## RhAlCl6, sheet
r2SCAN results
ionization potential (IP): 7.27 eV

## monoclinic AsGaInN (010) (Cm), 7.4 Å thick film
r²SCAN+rVV10 results
ionization potential (IP): 4.72 eV

## CsRb4Br5 (Immm), (010) surface, 10.4 Å film
PBEsol results
ionization potential (IP): 5.81 eV

## γ-CsPbI3 (Pnma), (001) surface, 8.8 Å film
r2SCAN results
ionization potential (IP): 5.93 eV
experiment: CsPbI3 (orthorhombic perovskite, Pnma): ionisation energy 6.25 eV (film, UPS with fitted band onset)

## tetragonal Cl5NiRb2 (100) (I4mm), 17.6 Å thick film
vdW-DF2 results
ionization potential (IP): 6.71 eV

## orthorhombic ordered InSe0.5S0.5 (110) (Pmn21), 3.8 Å thick film
HSE06 results
ionization potential (IP): 6.02 eV

## monoclinic Cl4NaOTa (C2/m), two-dimensional (2D) nanosheet, layer count 1
r²SCAN+D3(BJ) results
ionization potential (IP): 8.25 eV

## Sr2SiO4 (Fddd), (001) surface, 16.1 Å film
r²SCAN+D4 results
ionization potential (IP): 6.01 eV

## Bi4GeSnTe8, two-dimensional (2D) nanosheet
r²SCAN+SOC results
ionization potential (IP): 4.98 eV

## lithium azide (LiN3), (010) slab, 6.6 Å thick film
TASK results
ionization potential (IP): 6.27 eV

## cubic MgS2 (001) (Pa-3), 15.2 Å thick film
r2SCAN results
ionization potential (IP): 5.82 eV

## monoclinic FeNb2O6 (010) (C2/m), 7.5 Å thick film
r2SCAN results
ionization potential (IP): 3.90 eV